[r²SCAN+rVV10] YReB₄ (Pbam, #55): volume per atom = 10 A^3/atom
[HSE06 hybrid DFT] Ag₂HgSnSeS₃ (P1, #1): volume per atom = 26 A^3/atom
[r²SCAN+rVV10] ordered ZnSe₀.₂₅S₀.₇₅ (R3m, #160): volume per atom = 20 A^3/atom
[r²SCAN+U] Sr₈Y₃Cu₈BeNb₄O₃₂ (P1, #1): volume per atom = 12 A^3/atom
[r2SCAN meta-GGA] tetragonal CaSi₂: volume per atom = 20 A^3/atom [observed: CaSi2 (P-3m1): volume = 22.25 Å³/atom (diffraction)]
[r²SCAN+rVV10] Sr₃Sb₄ (Fdd2, #43): volume per atom = 35 A^3/atom
[r2SCAN meta-GGA] Gd₃SnO (Pnma, #62): volume per atom = 23 A^3/atom
[r²SCAN+U] MgNi₇B₁₆O₃₂ (C2, #5): volume per atom = 8 A^3/atom
[r2SCAN meta-GGA] Ca₃PbSe₄ (Pmmm, #47): volume per atom = 27 A^3/atom
[r2SCAN meta-GGA] FeNi₇ (Fm3̄m, #225): volume per atom = 11 A^3/atom
[r2SCAN meta-GGA] melilite-type Sr₂CuSi₂O₇: volume per atom = 14 A^3/atom
[r²SCAN+rVV10] Ca₅ZnO₆ (C2/m, #12): volume per atom = 13 A^3/atom
[r²SCAN+rVV10] Cd₃₂AlSe₈S₂₄ (Cm, #8), no spin: volume per atom = 26 A^3/atom
[rev-vdW-DF2] ordered Sn₀.₇₅Ge₀.₂₅O₂ (Immm, #71): volume per atom = 12 A^3/atom
[r2SCAN meta-GGA] BaZnOS (Cmcm, #63): volume per atom = 20 A^3/atom [observed: volume = 19.47 Å³/atom (240 K, diffraction)]
[r²SCAN+rVV10] NaBiO₂ (C2/c, #15): volume per atom = 15 A^3/atom [observed: volume = 15.60 Å³/atom (diffraction)]